First-principles data

Calculations on Fr3KBr2Cl2 [Cmmm] with GGA-PBEsol yield an ε_∞ (isotropic average) of 2.663 and a long-wavelength refractive index n_∞ averaged over polarisation directions of 1.632.

Calculations on I_Te (site 4 of 7) in Cd2Hg4ZnTe7 [Cm] (site fraction 1/21) with r²SCAN (remark: doubtful) yield a substitution energy of 0.48 eV.

With HSE, we obtain for Te_Cu in 2H delafossite copper aluminum oxide (site fraction 1/8) (remark: doubtful) a net spin magnetization integrated over the cell of 0.500 Bohr magnetons and a maximum spin magnetic moment on a single atom of 0.124 Bohr magnetons.

Calculations on 6H-barium ruthenate with TASK yield a density of states N(E) averaged over approximately E_F ± 0.4 eV of 0.616 states/eV per atom.

Calculations on Va_As^× (site 2 of 2) in La6As3TeSe2 [P-1] (36-atom supercell, referenced to the pure elements) with r²SCAN+SOC (remark: doubtful: it includes the strain energy of another functional's geometry) yield an E_f of 4.57 eV.

Calculations on SnBr2 (tin(II) bromide) [P63/m] with GGA-PBEsol yield a formation enthalpy of -0.92 eV per atom. Measurements on SnBr2 (Pnma) find a formation enthalpy of -266.1 kJ/mol (298 K).

Calculations on CaMgAl4 [F-43m] with optB88-vdW yield a density of states N(E) averaged over approximately E_F ± 0.4 eV of 0.547 states/eV per atom.

Calculations on TbMn2Si2 [I4/mmm] with vdW-DF2 (remark: not the ground state) yield a density of states N(E) averaged over approximately E_F ± 0.4 eV of 1.318 states/eV per atom, a near-E_F spin polarization of -50.79 % and a maximum spin magnetic moment on a single atom of 5.708 Bohr magnetons. When it is measured, the ordered moment is 8.9 μB (for Tb, 4.2 K, neutron powder diffraction).

With HSE, we obtain for CsH2N [P21/m] a minimum atomic pair distance r_min of 1.024 Å.

Calculations on an atomically thin sheet of Li2ThBr6 [P-31m] (number of layers: 2) with r²SCAN+rVV10+SOC yield an electron affinity (EA) of 3.39 eV.

With r²SCAN, we obtain for Co_Sb in famatinite Cu3SbS4 [I-42m] (site fraction 1/4) a unit-cell parameter a of 5.313 Å, a length of lattice vector c of 10.65 Å, a mean distance between the dopant and its 4 nearest neighbours of 2.214 Å and a relative variation of the volume per atom of -2.985 %.

Calculations on CsLiHgF6 [P312] with r²SCAN yield a mean atomic volume of 18.6 Å³ per atom.